According to PET-MAD-S 1.6+D3(BJ) (machine-learned potential), ordered In2Se0.5S2.5 (#8) has a volume of 23.2 Å³ per atom.
At the MS-PBEl level, Ti2VRh9 (P-3m1) shows a volume of 13.8 Å³ per atom.
At the hybrid DFT (HSE06) level, the La-Cd-Cu compound La2CdCu (#123) shows a volume of 27.6 Å³ per atom.
According to DFT (r2SCAN), Zn2SnSiAs3P (P1) has a volume of 22.6 Å³ per atom.
According to DFT (PBEsol), Ta2GaC MAX phase (#194) (-2.4% (0001) biaxial strain) has a volume of 13.6 Å³ per atom.
At the PET-OMAD-S (machine-learned potential) level, CuInTe2 (I-42d) (-0.5% biaxial strain in the (110) plane) shows a volume of 29.6 Å³ per atom. In experiments on unstrained CuInTe2 (I-42d), the volume is 29.33 Å³/atom (diffraction).
At the DFT (PBEsol) level, Ga2Al5P4Sb3 (#160) (+3% (11-20) biaxial strain) shows a volume of 24.9 Å³ per atom.
According to DFT (PBEsol), NbWGeC3 (P3m1) has a volume of 12.8 Å³ per atom.
According to HSEsol, In4Al2NSbAs4 (#6) has a volume of 24.3 Å³ per atom.
At the SCAN level, WPt3 (Pm-3m) shows a volume of 14.9 Å³ per atom.
At the DFT (PBEsol) level, the V-Pt-Al compound VPtAl (#216) shows a volume of 16.5 Å³ per atom.
According to SevenNet-l3i5 (machine-learned potential), ordered ZnS0.5Se0.5 (#141) (under 2 GPa) has a volume of 17.7 Å³ per atom.
According to DFT (LDA), potassium cadmium tin oxide (K2CdSnO4) (#82) has a volume of 17.1 Å³ per atom.
According to DFT (LDA), the Ca-Ag-Zn compound Ca4AgZn (#123) has a volume of 27.7 Å³ per atom.
According to DFT (PBEsol), Ag2TiCl6 (R-3) has a volume of 22.7 Å³ per atom.
At the DFT (r2SCAN) level, ordered CuGaSe1.5S0.5 (#5) (under 4 GPa) shows a volume of 20.0 Å³ per atom.